When Mg2SnGeO6 (space group C2/m) is calculated with DD-r2SCANH, the computed band gap is 5.6 eV.
When LaPdZnSi2 (space group I-4m2) is calculated with r2SCAN+SOC, the computed band gap is 0.0 eV.
When Sr2ScSbO6 (space group I4/m) is calculated with HSE, the computed band gap is 5.6 eV.
When K2GaCoO4 (space group Pm) (fixed K2AuCoO4 cell) is calculated with HSE, the computed band gap is 3.8 eV.
We ran HSE on SrMgZn2H8 (space group Cmmm) and found that its computed band gap is 1.5 eV.
When BaSiP2O8 (space group C2/m) is calculated with B3LYP, the computed band gap is 7.7 eV.
When TiHf (space group Pmma) is calculated with MS1, the computed band gap is 0.0 eV.
We ran r²SCAN on ZrPb2 (space group Cmcm) and found that its computed band gap is 0.0 eV.
We ran HSE on RuAl (space group I41/amd) and found that its computed band gap is 0.0 eV. As measured, RuAl (Pm-3m) has a band gap of 0 eV (metallic, no gap).
When SbAlF6 (space group R-3) (fixed IrAlF6 cell) is calculated with HISS, the computed band gap is 6.1 eV.
When Co2Sn3 (space group P-3m1) is calculated with r²SCAN, the computed band gap is 0.0 eV.
When GaInSe2 (space group R3m) is calculated with r²SCAN (remark: doubtful: the gap is so narrow that the bands may be crossed or inverted), the computed band gap is 0.0 eV.
We ran GGA-PBEsol on Mg2Cd3Te5 (space group R3m) (-3% isotropic strain within the (10-10) plane) and found that its computed band gap is 1.0 eV. As measured, Cd0.6Mg0.4Te (alloy, F-43m) has a band gap of 2.35 eV (film, 5 K).
When SnGeS4 (space group I-4) (+4.5% isotropic strain within the (100) plane) is calculated with sX-LDA, the computed band gap is 2.6 eV.
We ran GGA-PBEsol on Hf2ZnN (space group R-3m) (-2.4% isotropic strain within the (0001) plane) and found that its computed band gap is 0.0 eV.
We ran HSE on Sr2MgAlIn2 (space group Cm) ([010] axis strained uniaxially by +2.25%) and found that its computed band gap is 0.0 eV.